DFT results

According to r²SCAN+U+rVV10, Ni2VRe2SbO14 (P3) has a calculated bandgap of 1.62 eV.

According to HSE, 2H delafossite CuAlO2 has a calculated bandgap of 3.48 eV.

According to r²SCANh, Be15In2Ge15N32 (P1) has a calculated bandgap of 4.39 eV.

At the HSE level, Sr2AgP (R-3m) shows a calculated bandgap of 1.07 eV.

According to r²SCAN0, Cs15Ca16CrI16Br32 (Fmm2) has a calculated bandgap of 4.29 eV.

According to HSE, InGa3O6 (Cm) has a calculated bandgap of 3.36 eV. As measured, In0.5Ga1.5O3 (alloy, monoclinic beta-Ga2O3 type (dominant), C2/m) has a band gap of 4.55 eV (film).

At the r²SCAN+rVV10 level, CsTi16Sb18 (Pmm2) (no spin) shows a calculated bandgap of 0.00 eV.

According to r²SCAN, KScMo12S26 (P-6) has a calculated bandgap of 0.22 eV.